Computed values

With HSE06, we obtain for K2AgP (space group #63) a calculated direct gap Eg^dir of 1.95 eV.
Calculations on HfZrAl2 (space group #160) with r2SCAN yield an enthalpy of formation of -0.51 eV/atom.
With r2SCAN+rVV10, we obtain for CrTiNb2O8 (space group Imm2) a largest local moment of 2.44 μ_B, a spontaneous magnetization of 0.00 T and an energy change from FM to the most stable non-FM ordering of -8.6 meV per magnetic atom.
With r2SCAN+D4, we obtain for BiSb3O4Br4 (space group #38) a calculated density of 6.48 g/cm³ and a formation energy ΔEcp relative to the most competing phases of 30 meV atom⁻¹.
With PBE, we obtain for NaCa2IO6 (space group P21/c) a volume of 13.2 A^3/atom.
With PBE, we obtain for Cs3VCO8 (space group Cm) a volume of 20.1 A^3/atom. In the lab, it shows a volume of 18.91 Å³/atom (296 K, diffraction).
Calculations on cubic Laves phase LaIr2 with PBE yield a compression modulus of 175 GPa.
With r2SCAN+U, we obtain for cubic double perovskite Sr2CrNbO6 a magnetic moment per atom of 0.00 μB/atom.